Simulation summary

formula  space group  system  functional  remark  result  measured
ScAlBi<sub>2</sub>  R3m  -  PET-OMat-S (machine-learned potential)  -  elastic stiffness c44 2.29 GPa; Poisson's ratio from the Hill-averaged bulk and shear moduli 0.414  -
Nb3ReS8  R3m  -  LDA  -  arithmetic mean of the Voigt and Reuss shear moduli 44.11 GPa; Hill-averaged Young's modulus 108.1 GPa; elastic stiffness c11 216.5 GPa; elastic stiffness c12 57.37 GPa; elastic stiffness c13 14.84 GPa; elastic stiffness c33 75.14 GPa  -
RuCo<sub>2</sub>Ni  P4/mmm  -  WC  -  D(E) averaged from about 0.2 eV below to about 0.2 eV above E<sub>F</sub> 1.425 states/eV per atom; average Fermi velocity 2.506 10⁵ m/s; spin polarization ratio near the Fermi energy 6.02 %; largest on-site spin moment 1.421 μB  -
B2 IrAl  -  -  LDA  -  average Fermi velocity 4.470 10⁵ m/s  -
KLuFe<sub>6</sub>O<sub>8</sub>  R-3  -  PBE+U  -  net magnetization 0.0 μB/atom  -
MgZnSe<sub>2</sub>  R-3m  at 0.5 GPa  LDA  doubtful  lowest q = 0 optical phonon frequency ν<sub>opt</sub> (minus sign if imaginary) 45.90 1/cm  -
CaTaO<sub>3</sub>  Pm-3m  -1.5% uniaxial strain along [110]  PBEsol  -  D(E) averaged from about 0.2 eV below to about 0.2 eV above E<sub>F</sub> 0.225 states/eV per atom; strain energy 0.816 meV per atom; uniaxial normal stress (compression negative) -1.320 GPa  -
V6CoNi  Pm-3  +3% uniaxial strain along [001]  PET-OMat-S (machine-learned potential)  -  strain energy 10.72 meV per atom; uniaxial normal stress (compression negative) 8.924 GPa  -
B31 NiSi  -  at 10 GPa  PET-OMAD-S (machine-learned potential)  without LO-TO splitting  ω<sub>max</sub>(Γ) 433 1/cm  NiSi (Pnma): highest zone-centre phonon 398 cm⁻¹ (film, Raman scattering at room temperature)
A15 Mo<sub>3</sub>Ge  -  -  PBE  -  D(E) averaged from about 0.2 eV below to about 0.2 eV above E<sub>F</sub> 0.537 states/eV per atom  -
Sc<sub>2</sub>InN<sub>3</sub>  P-3m1  -1% uniaxial strain along [0001]  PBEsol  -  calculated band gap 1.0 eV  -
Li<sub>2</sub>MnInF<sub>7</sub>  Imma  -  r²SCAN  -  largest on-site spin moment 4.600 μB  -
MgHg<sub>2</sub>ZnO<sub>4</sub>  Pmmm  at 4 GPa  BLYP  -  mean atomic volume 13 Å³/atom  -
NaScZn<sub>4</sub>As<sub>4</sub>  P2/m  -  PET-OMat-S (machine-learned potential)  -  arithmetic mean of the Voigt and Reuss shear moduli 34.22 GPa; Hill-averaged Young's modulus 85.94 GPa; Poisson's ratio from the Hill-averaged bulk and shear moduli 0.256; longitudinal sound velocity v<sub>l</sub> (polycrystalline) 4.480 km/s; aggregate shear-wave velocity V<sub>S</sub> 2.567 km/s; elastic-constant Debye temperature T<sub>D</sub> 312.2 K  -
MoTe<sub>2</sub>  -  two-dimensional structure  PBEsol  -  ionization energy 4.9 eV  -
Pr<sub>2</sub>CuS<sub>4</sub>  I4/mmm  -  PBEsol  -  mean atomic volume 20 Å³/atom  -
L10 MnNi  P4/mmm  at 6 GPa  PBE  -  net magnetization 0.0 μB/atom  -
GaAl<sub>2</sub>N<sub>3</sub>  P-3m1  -  PBE  -  calculated band gap 2.1 eV  GaAl2N3 (alloy, P63mc): band gap 4.87 eV (film, optical transmittance and reflectance)
NbS<sub>2</sub>  -  two-dimensional structure, on the lattice of NbSe2  PBEsol  -  D(E) averaged from about 0.2 eV below to about 0.2 eV above E<sub>F</sub> 0.659 states/eV per atom  -
4H-SiC  -  +1.6% biaxial strain in the (11-20) plane, other dimensions held  PBEsol  -  average electron effective mass 0.35 m0  unstrained SiC (4H, P63mc): electron mass 0.36 m_e (300 K)
HfSi<sub>5</sub>Ge<sub>6</sub>  Cm  -  HSE06  -  calculated band gap 0.2 eV  -
Hf<sub>3</sub>Zr<sub>3</sub>SiC<sub>2</sub>N<sub>3</sub>  Cm  +1.6% biaxial strain in the (001) plane  LDA  -  D(E) averaged from about 0.4 eV below to about 0.4 eV above E<sub>F</sub> 0.284 states/eV per atom  -
YSc2GaN4  R3m  -  PBE  -  lowest q = 0 optical phonon frequency ν<sub>opt</sub> (minus sign if imaginary) 81.91 1/cm; mean electronic dielectric constant ε<sub>∞</sub> 10.14; direction-averaged n(0) 3.185  -
Sb<sub>4</sub>S<sub>4</sub>BrI<sub>3</sub>  Pm  +1% uniaxial strain along [001]  GW (G₀W₀@PBE)  doubtful: the step to a band edge, which was taken from another method's bands, may not hold here  calculated direct band gap 2.168 eV  -
Ti<sub>2</sub>YAl<sub>3</sub>O<sub>9</sub>  Cmmm  -  SevenNet-l3i5 (machine-learned potential)  -  lowest q = 0 optical phonon frequency ν<sub>opt</sub> (minus sign if imaginary) -341.0 1/cm  -
Tl<sub>4</sub>Fe<sub>3</sub>CoO<sub>8</sub>  P2  -  r²SCAN  -  net magnetization 0.1 μB/atom  -
As<sub>2</sub>YB<sub>3</sub>N<sub>6</sub>  P3m1  -  PBE+D3(BJ)  -  mean atomic volume 12 Å³/atom  -
Pd  -  -  LDA  -  lattice parameter a 3.844 Å; crystal density 12.44 g/cm³; average nearest-neighbor distance ⟨d<sub>NN</sub>⟩ 2.718 Å  a = 3.887 Å (polycrystal, energy dispersive XRD), density 12.03 g/cm³ (fcc, 298 K)
B<sub>2</sub>NP  Cmm2  at 4 GPa  r2SCAN+D3(BJ)  -  lattice parameter a 2.807 Å; b lattice parameter 6.633 Å; unit-cell parameter c 4.992 Å; crystal density 2.380 g/cm³; average nearest-neighbor distance ⟨d<sub>NN</sub>⟩ 1.549 Å; minimum first-shell distance around B 1.447 Å  -
rutile SnO2  P42/mnm  -  LDA  -  incompressibility 207 GPa  bulk modulus 218 GPa (cassiterite, isothermal)
HfTaC<sub>2</sub>  P4/mmm  -  MACE-MPA-0 (machine-learned potential)  -  incompressibility 329 GPa  -
NiAl  P2<sub>1</sub>3  -  LDA  -  D(E) averaged from about 0.2 eV below to about 0.2 eV above E<sub>F</sub> 0.313 states/eV per atom  -